Computed values

PBE0@PBE predicts that hexagonal gallium phosphide has a computed band-gap energy of 2.69 eV. In the lab, GaP (wurtzite, P63mc) shows a band gap of 2.13 eV (nanostructure, 4 K).

LDA predicts that CuMgO2 in Cm has a computed band-gap energy of 0.00 eV.

PBE predicts that CdSc2S4 in Ama2 has a computed band-gap energy of 1.81 eV. In the lab, CdSc2S4 (spinel, Fd-3m) shows a band gap of 2.3 eV.

HSE06@PBE predicts that Zr2SiGeO8 in Pmmm (-1% biaxial strain in the (010) plane) has a computed band-gap energy of 3.47 eV.

PBE predicts that monoclinic cobalt diantimonide (+1% axial strain in the [100] direction) has a computed band-gap energy of 0.00 eV. In experiments on unstrained CoSb2 (P21/c), the band gap is 0.17 eV (thermal gap).

GW (G0W0 from LDA) predicts that zinc-blende silicon carbide ((111) biaxial strain, ε = +1%) has a computed band-gap energy of 2.20 eV. When unstrained SiC (cubic 3C zincblende, F-43m) is measured, the band gap is 2.4 eV.

PBE gives MoWN2 in Imm2 (+1.2% axial strain in the [010] direction) a computed band-gap energy of 0.00 eV.

r2SCAN+rVV10 predicts that hexagonal dichromium nitride ((0001) biaxial strain, ε = +1.5%) has a computed band-gap energy of 0.00 eV. Experimentally, unstrained Cr2N (P-31m) has a band gap of 0 eV (metallic, no gap).

HSE06 gives Cd5S4Te in R3m a computed band-gap energy of 0.63 eV. When CdS0.8Te0.2 (alloy, wurtzite, P63mc) is measured, the optical gap is 2.0 eV (film, direct allowed transition, optical transmission).

PBEsol gives CoCdO3 in P4/mmm (initial space group P4/mbm) a computed band-gap energy of 0.00 eV.

vdW-DF-C09 gives AuLa2Ge3Si3 in Amm2 (at a pressure of 1 GPa) a computed band-gap energy of 0.00 eV.

PBE gives anatase titanium dioxide a computed band-gap energy of 2.13 eV. Measurements on TiO2 (I41/amd) find a band gap of 3.3 eV (anatase).